DFT results

GGA-PBEsol gives orthorhombic Cd2Hg3S3Se2 in Imm2 a Hill-averaged shear modulus G_H of 15.37 GPa, a Young's modulus E in the Hill approximation of 42.30 GPa, a VRH Poisson's ratio of 0.376, a polycrystalline P-wave velocity of 3.373 km s⁻¹, a transverse acoustic velocity v_T in polycrystalline form of 1.505 km s⁻¹ and a Debye temperature derived from elastic moduli of 169.7 K.

r²SCAN+D3(BJ) gives the (001) cubic calcium hexafluorotitanate surface in Fm-3m (12.3 Å film) a calculated bandgap energy of 5.15 eV.

GGA-PBEsol gives Si_Ga in rhombohedral Ca4Ag2InGa in R-3m (1 in 4) a substitution energy of -0.06 eV.

r²SCAN+D3(BJ) gives a neutral Cu interstitial in HgNO3I in Pnma (48-atom cell) a net μ_spin per cell of 1 Bohr magnetons and a largest on-site spin moment of 0.180 Bohr magnetons.

vdW-DF2 gives Mg_Nb (site 2 of 2) in 1T''-niobium ditelluride (1 in 9) (remark: doubtful: it includes the strain energy of another functional's geometry) a substitution energy of 0.16 eV.

r²SCAN+SOC predicts that the (001) orthorhombic Ti2TaGe6 surface in C222 (20.2 Å film) (remark: doubtful: it includes the strain energy of another functional's geometry) has a surface energy per unit area of 1.65 J m⁻².

GGA-PBEsol predicts that monoclinic Cu5AgSn2Sb2 in Pm has an E_form of 0.07 eV atom⁻¹.

PBEsol+DMFT predicts that the (100) tetragonal SmNi2Si2 surface in I4/mmm (4.0 Å film) has a largest persistent d-electron local moment in the paramagnet of 0.059 Bohr magnetons, a largest instantaneous d-electron local moment of 0.979 Bohr magnetons and a quasiparticle mass renormalisation of 1.125.

HSE gives the (110) tetragonal Ru2CoNi2Al5 surface in P4mm (6.2 Å film) a work function of 4.87 eV.

r²SCAN gives tetragonal Hf2Pt2AlSb in I-42d a CBM effective mass of 0.74 m0.

DFT-LDA predicts that L10 FeNi has a net spin moment of 1.58 μ_B/atom. In the lab, Fe0.5Ni0.5 (alloy, Fm-3m) shows a saturation moment per atom of 1.65 μB (magnetisation).

GGA-PBEsol predicts that Hg_Zn in trigonal CaMgZn2Al2 in P-3m1 (1 in 12) has an average DOS within approximately ±0.4 eV of the Fermi level of 0.394 states/eV per atom.

HSE gives the (010) surface of BaSrCrO4 in P21/m (8.7 Å film) a net spin moment of 0.29 μ_B/atom.

r²SCAN predicts that Zr substituting for Hf in HfAg3S4 in P-43m (1 in 4) has an a-axis lattice constant of 6.106 angstrom, a ⟨d_NN⟩ (dopant site, 4-fold coordination) of 2.419 angstrom and a volumetric strain based on volume per atom of -0.102 %.

HSEsol gives the (110) tetragonal Hf2Ru surface in P4/mmm (9.1 Å film) an average DOS within approximately ±0.2 eV of the Fermi level of 0.491 states/eV per atom.

r²SCAN gives Mn_Mo in tetragonal Ti2Mo2Rh in I4/mmm (1 in 10) an average DOS within approximately ±0.4 eV of the Fermi level of 0.545 states/eV per atom.

HSE predicts that the (110) orthorhombic SrPb2F6 surface in Immm (10.1 Å film) has an ionization potential (IP) of 7.48 eV.

GGA-PBEsol predicts that triclinic NaBH3 in P-1 (remark: without LO-TO splitting) has a top zone-centre optical mode of 2250 1/cm.

GGA-PBEsol gives V_Ga⁰ (site 6 of 6) in trigonal Ga6As5Sb in P3m1 (36-atom cell, from the pure elements) (remark: doubtful) a formation enthalpy of 2.98 eV.

r²SCAN+SOC predicts that the (010) monoclinic La6PS5 surface in C2/m (12.4 Å film) (remark: doubtful: it includes the strain energy of another functional's geometry) has a surface energy per unit area of 1.01 J m⁻².

PET-MAD-S 1.6 (machine-learned potential) gives orthorhombic Nb6Ag3Hg in Amm2 a Hill-averaged shear modulus G_H of 40.13 GPa, a Young's modulus E in the Hill approximation of 110.0 GPa, a highest Γ-point phonon frequency of the simulation cell of 213.5 1/cm, an excess enthalpy over a mechanical mixture of I4/mmm Nb3Ag2 and I4/mmm Nb3Hg2 of -13.68 meV per atom, a VRH Poisson's ratio of 0.371 and a polycrystalline P-wave velocity of 4.431 km s⁻¹.

r²SCAN+D3(BJ)-ATM gives As_Au in blue gold (AuIn2) (1 in 8) an average DOS within approximately ±0.4 eV of the Fermi level of 0.319 states/eV per atom.

HSE predicts that the (11-20) rhombohedral In5NAs3Sb surface in R3m (8.4 Å film) has a calculated direct band gap of 0.984 eV.

PBEsol+DMFT predicts that BiCrO3 in Pnma (remark: not the ground state) has a largest persistent d-electron local moment in the paramagnet of 2.901 Bohr magnetons and a largest instantaneous d-electron local moment of 3.042 Bohr magnetons.

PET-OMat-S (machine-learned potential) predicts that monoclinic ScBiS2 in C2/c has a Hill-averaged shear modulus G_H of 18.54 GPa, a Young's modulus E in the Hill approximation of 50.42 GPa, a VRH Poisson's ratio of 0.360, a polycrystalline P-wave velocity of 4.006 km s⁻¹, a transverse acoustic velocity v_T in polycrystalline form of 1.876 km s⁻¹ and a Debye temperature derived from elastic moduli of 214.8 K.

r²SCAN predicts that the (110) tetragonal YScCu surface in I4mm (14.1 Å film) has a work function of 3.04 eV.

GGA-PBEsol gives the (100) tetragonal SrInAlTe4 surface in P4/nbm (12.4 Å film) a calculated direct band gap of 1.322 eV.

GGA-PBEsol gives V_F⁰ (5-fold site) in tetragonal Fr2ZnF5 in P4/mmm (32-atom cell) an average DOS within approximately ±0.4 eV of the Fermi level of 0.691 states/eV per atom.

PET-OMat-S (machine-learned potential) predicts that Cu_i⁰ in triclinic ZrBr2I2 in P-1 (30-atom cell, from the pure elements) (remark: doubtful: it includes the strain energy of another functional's geometry) has a formation enthalpy of 1.02 eV.

HSE predicts that the (11-20) rhombohedral SrRhF6 surface in R-3m (3.6 Å film) has a largest on-site spin moment of 0.687 Bohr magnetons.

r²SCAN gives the (11-20) trigonal NiAuIn2 surface in P-3m1 (6.2 Å film) a work function of 4.29 eV.

r²SCAN gives the (11-20) trigonal HgBi2 surface in P-3m1 (9.0 Å film) an average nearest-neighbour interatomic distance of 2.914 angstrom, a distance between the top and bottom atomic planes of the slab of 7.180 angstrom and a shortest interatomic distance of 2.859 angstrom.